- Cu₂GaAlO₄ (space group #164): SevenNet-l3i5 (machine-learned potential) bulk modulus B_0 164 GPa
- aluminium antimonide (space group #216): GW (G0W0 from PBE) theoretical direct band gap 2.461 eV [experiment: smallest direct gap = 2.3 eV (zincblende, 295 K, critical point E0, electroreflectance)]
- ZrTiN (space group Pmn21): PBE D_calc 5.917 g cm⁻³, mean nearest-neighbor separation 2.152 Å, cell parameter a 3.176 Å, unit cell dimension b 5.217 Å, cell parameter along the c axis 5.185 Å, average distance from the Zr site to its 3 nearest neighbors 2.266 Å
- TlReS₄ (space group #141), at 1 GPa: revTPSS theoretical direct band gap 1.006 eV
- ilmenite NaSbO3 (space group R-3): HSE06 theoretical direct band gap 4.661 eV [experiment: band gap = 3.6 eV (ilmenite)]
- CsCl-type TiOs: r2SCAN cell volume per atom 14.6 Å³/atom [experiment: volume = 14.47 Å³/atom (diffraction)]
- Ta₃NbCN₃ (space group #8), at 12 GPa: r2SCAN first-shell N bond distance (max.) 2.084 Å, volumetric change -4.467 %
- SrAl₂HfO₆ (space group #155): PBEsol lowest zone-center optical phonon frequency (negative if imaginary) -227.6 cm^-1
- LiF (space group Fm-3m), -1% uniaxial strain along [001]: HSE06@PBE theoretical band gap 11.07 eV [experiment: unstrained LiF (NaCl structure, Fm-3m): band gap = 13.6 eV]
- beta-Si3N4 (space group P63/m), +1% uniaxial strain along [0001], other dimensions held: PBE0@PBE theoretical direct band gap 6.534 eV [experiment: unstrained Si3N4 (cubic spinel, Fd-3m): band gap = 4.8 eV (powder, soft X-ray absorption and emission spectroscopy)]
- KLiH2O2 (space group Pm), -1% biaxial strain in the (100) plane: HSE06@PBE theoretical direct band gap 4.785 eV
- cubic rhenium(VI) oxide (space group #221), +2% [001] uniaxial strain: r2SCAN lowest zone-center optical phonon frequency (negative if imaginary) 281.1 cm^-1
- FeCo₂Ni₄Ag (space group #25): PBEsol cell volume per atom 11.2 Å³/atom
- AlB2-type zirconium boride (space group #191), +3.6% [112̄0] uniaxial strain: PBE cell volume per atom 10.5 Å³/atom [experiment: unstrained ZrB2 (P6/mmm): volume = 10.18 Å³/atom (diffraction)]
- ThRh₂Si₂ (space group #139), biaxially strained by +2.4% in the (100) plane: PET-OMat-S (machine-learned potential) (remark: without LO-TO splitting) highest phonon wavenumber at q = 0 (without LO–TO splitting) 347 cm^-1
- WSbI (space group #187): rev-vdW-DF2 formation energy per atom 0.45 eV atom⁻¹
- LaLuAl₂O₆ (space group #121), at 1.5 GPa: r2SCAN+D3(BJ) electron effective mass 0.70 m0
- Li₄NbAu₃O₈ (space group #12): r2SCAN electronic density of states near the Fermi level (within about 0.4 eV) 0.256 states/eV per atom
- KLaTi₂O₆ (space group #225): PBEsol D_calc 5.229 g cm⁻³, mean nearest-neighbor separation 2.104 Å, cell parameter a 7.773 Å, shortest interatomic distance involving Ti 1.943 Å
- Sn4Ge2SeTe5 (space group P3m1), -1.5% biaxial strain in the (0001) plane: PBE E_strained − E_unstrained 3.140 meV per atom, direction-averaged in-plane stress σ_ip (positive for tension) -1.058 GPa
- SnPtS₂Se₂ (space group #6), biaxially strained by +3% in the (001) plane: PBE+D3(BJ) cell volume per atom 21.5 Å³/atom
- Cu₂Ti₃TeP₆O₂₄ (space group #146), biaxially strained by -3% in the (0001) plane: PBE0+D3(BJ) theoretical direct band gap 2.988 eV
- cuprite (dicopper oxide), shear strain of +4.5% between the [001] and [110] directions: PET-OMat-S (machine-learned potential) lowest zone-center optical phonon frequency (negative if imaginary) 53.28 cm^-1
- Ca2Sb (space group I4/mmm): PET-OMAD-S (machine-learned potential) shear modulus (VRH average) 26.69 GPa, E_VRH 64.13 GPa, elastic tensor component C11 64.59 GPa, elastic tensor component C12 15.80 GPa, elastic tensor component C13 17.53 GPa, elastic tensor component C33 96.95 GPa
- CdSnO3 (space group Cm), -1% biaxial strain in the (100) plane: PBE cell parameter a 13.62 Å, unit cell dimension b 3.239 Å, cell parameter along the c axis 6.709 Å, D_calc 7.062 g cm⁻³, mean nearest-neighbor separation 2.110 Å, d_min(Cd–first shell) 2.216 Å [experiment: unstrained CdSnO3 (perovskite type, Pnma): density = 7.615 g/cm³ (X-ray cell volume)]
- Co₃Ni₃Cd₂C₂ (space group #99), biaxially strained by +1.5% in the (110) plane: PET-OMat-S (machine-learned potential) cell volume per atom 11.5 Å³/atom
- Sb₂Se₂Te (space group #166), (0001) biaxial strain, ε_∥ = +3%, ε_⊥ = 0: PBE+D3(BJ) (remark: doubtful: the gap is so narrow that the bands may be inverted) electron effective mass 0.12 m0
- Mg₂SnSiN₄ (space group #82), biaxially strained by -1.5% in the (100) plane: PET-OMat-S (machine-learned potential) cell volume per atom 12.3 Å³/atom
- W₃MoSe₆Te₂ (space group #156): GW (G0W0 from PBE) theoretical direct band gap 1.513 eV
- α-quartz germanium oxide (space group #152): PBEsol static relative permittivity 6.4 [experiment: GeO2 (phase not stated): static permittivity = 7.44 (in the basal plane, 298 K, infrared)]
- Au₃InBi (space group #10): PBE (remark: doubtful: the k-mesh, or the interpolation on it, may be too coarse) electronic density of states near the Fermi level (within about 0.2 eV) 0.325 states/eV per atom
- Cs₂Ag₂SiGeO₆ (space group #5): PBE electron effective mass 0.42 m0